Crystal	Symmetry	System	Functional	Remark	Result	experimental value
LiCoMnO₄	Imma	-	r2SCAN meta-GGA	-	maximum site-projected spin moment 2.940 μB	-
CePtGa3	I-4m2	-	DFT (PBEsol)	-	maximum site-projected spin moment 0.434 μB	-
CrMoCN	P3m1	-	HSE06 hybrid DFT	-	maximum site-projected spin moment 1.498 μB	-
CoO	R3m	-3% (0001) biaxial strain, out-of-plane dimension fixed	PBE+U	-	maximum site-projected spin moment 2.513 μB	unstrained CoO (rock salt, Fm-3m): ordered moment 3.8 μB (for Co)
K6Na3MnBi4	P63/mmc	-	DFT (PBE)	-	maximum site-projected spin moment 3.790 μB	-
NiAs-type CrSb	-	ferromagnetic (0001) sheets with alternating magnetization	DFT (PBE)	-	maximum site-projected spin moment 2.931 μB	CrSb (P63/mmc): ordered moment 2.84 μB (for Cr, 290 K)
thortveitite-type Mn₂V₂O₇	-	-	PBE+U	-	maximum site-projected spin moment 4.645 μB	Mn2V2O7 (alpha, triclinic, P-1): ordered moment 5.19 μB (single crystal, for Mn, 4 K, single-crystal neutron diffraction refinement)
PbNiCl₄	C2/m	-4.5% (100) biaxial strain, out-of-plane dimension fixed	DFT (PBE)	-	maximum site-projected spin moment 1.454 μB	-
Fe3TeO6	R-3	-	PBE+U	-	maximum site-projected spin moment 3.750 μB	-
YTiAl2O6	R3	-	DFT (PBEsol)	-	maximum site-projected spin moment 0.754 μB	-
HfZrMo2O8	P2/m	-	HSE06 hybrid DFT	-	maximum site-projected spin moment 1.299 μB	-
CsMoF₃	Pm-3m	-	DFT (PBEsol)	doubtful	maximum site-projected spin moment 2.332 μB	-
Li12Mn4SO11	Amm2	+2% biaxial strain in the (010) plane	DFT (PBEsol)	not the ground state	maximum site-projected spin moment 2.908 μB; E_strain 3.920 meV per atom; avg. in-plane stress (+ = tension) 2.951 GPa	-
Rb₃MnO₃	P2₁/c	-	r2SCAN meta-GGA	-	maximum site-projected spin moment 3.550 μB	-
Li2FeAlO4	Pc	-	PBE+U	-	maximum site-projected spin moment 4.240 μB	-
CoCrO₄	Pnma	-	DFT (PBEsol)	-	maximum site-projected spin moment 0.586 μB	-
RbGdZnF6	P21/m	-	PBE+U	-	maximum site-projected spin moment 6.840 μB	-
GdLaAg4Sn4	P4mm	+2% biaxial strain in the (110) plane	DFT (PBEsol)	-	maximum site-projected spin moment 6.743 μB; E_strain 6.797 meV per atom; avg. in-plane stress (+ = tension) 2.415 GPa	-
CoZrH₃	Cmcm	-	rev-vdW-DF2	doubtful	maximum site-projected spin moment 0.373 μB	-
K3FeF6	Fm-3m	-	AM05	-	maximum site-projected spin moment 4.146 μB	-
CrVO4-type PVO₄	Cmcm	[100] axis strained uniaxially by -2.4%	PW91	not the ground state	maximum site-projected spin moment 1.909 μB	PVO4 (Cmcm): ordered moment 0.8 μB (for V, at 2 K, by neutron diffraction, on a powder)
Li₃SbNi₂O₆	C2/c	-	SCAN	-	maximum site-projected spin moment 1.647 μB	Li3SbNi2O6 (C2/m): ordered moment 1.62 μB (for Ni, low-temperature neutron powder diffraction)
Tl₂CuVO₄	P2₁	-	PBE+U	-	maximum site-projected spin moment 0.000 μB	-
BaMnSb2	I4/mmm	+1.5% uniaxial strain along [110]	DFT (PBE)	-	maximum site-projected spin moment 4.196 μB	BaMnSb2 (I4/mmm): ordered moment 3.95 μB (for Mn, at 4 K, by neutron diffraction, on a single crystal)